Simulation summary

compound & space group & system & theory & remark & work function [eV] & lab value \\
\hline
In & I4/mmm & (101) surface, 16.6 Å film & GGA-PBE & - & 3.83 & In (I4/mmm): work function = 4.09 eV (polycrystal, photoelectric effect) \\
bcc Fe & Im-3m & (111) surface, 5.6 Å film & optB88-vdW & - & 3.84 & work function = 4.81 eV (bcc, single crystal, (111) face, photoemission) \\
monoclinic magnesium antimonide (MgSb₂) & P2₁/m & (010) face, 6.0 Å thin film & optB88-vdW & - & 4.00 & - \\
rhombohedral BiInAsSb(112̄0) & R3m & 4.1 Å thin film & GGA-PBEsol & - & 4.23 & - \\
orthorhombic intermetallic TaWMo(010) & Fmm2 & 4.6 Å thin film & GGA-PBE & - & 4.57 & - \\
rhombohedral LiCrSSe(112̄0) & R3m & 5.4 Å thin film & r²SCAN & - & 4.85 & - \\
PtHgSn & F-43m & (110) surface, 4.5 Å film & GGA-PBEsol & - & 4.56 & - \\
MoPt2-type VPt₂(010) & - & 3.8 Å thin film & GGA-PBEsol & - & 5.61 & - \\
monoclinic intermetallic La₂PtAuAl₆(010) & Cm & 6.5 Å thin film & GGA-PBEsol & - & 4.00 & - \\
MnP-type NiSi(100) & Pnma & 15.3 Å thin film & GGA-PBE & - & 4.75 & NiSi (Pnma): work function = 4.82 eV \\
monoclinic molybdenum telluride (MoTe₂) & P2₁/m & 2D slab, 2 monolayers & PBE+D3(BJ) & - & 4.43 & MoTe2 (1T' (monoclinic), P21/m): work function = 4.5 eV (film, UPS) \\
hexagonal ReSTe & P6₃mc & 2D slab, layer count 1 & MS2 & doubtful & 3.87 & - \\
tetragonal hafnium niobium carbide (HfNbC₂) & P4/mmm & (110) face, 6.8 Å thin film & GGA-PBEsol & - & 3.44 & - \\
cubic intermetallic Ru₂CoSn(110) & Fm3̄m & 4.3 Å thin film & r²SCAN & doubtful & 4.62 & - \\
orthorhombic intermetallic NbWMo(010) & Fmm2 & 9.0 Å thin film & LDA & - & 4.84 & - \\
tetragonal WSi₂(001) & - & 3.9 Å thin film & WC & - & 4.53 & WSi2 (I4/mmm): work function = 4.7 eV (300 K) \\